According to PBEsol, Sc2InGaAl2N6 in C2 (at 16 GPa) has a volume of 9.6 Å³/atom.

According to PBEsol, cubic BZO (+1.5% biaxial strain in the (001) plane) has a volume of 15.0 Å³/atom. In the lab, unstrained BaZrO3 (Pm-3m) shows a volume of 14.73 Å³/atom (diffraction).

According to AM05, NiAg2Zn in P4/mmm has a volume of 14.2 Å³/atom.

According to PBE, alpha-lithia (+0.8% biaxial strain in the (111) plane) has a volume of 8.4 Å³/atom. In experiments on unstrained Li2O (Fm-3m), the volume is 8.22 Å³/atom (diffraction).

According to PBEsol, BaCaTi2O6 in P4/mmm has a volume of 12.0 Å³/atom.

At the r²SCAN level, cubic perovskite cesium cadmium fluoride (+2% biaxial strain in the (001) plane) shows a volume of 18.6 Å³/atom.

According to LDA, rock-salt indium(III) nitride has a volume of 12.4 Å³/atom. In the lab, InN (P63mc) shows a volume of 15.39 Å³/atom (diffraction).

At the revPBE level, Ni3Cu5 in P2/m (-0.75% biaxial strain in the (010) plane) shows a volume of 11.6 Å³/atom.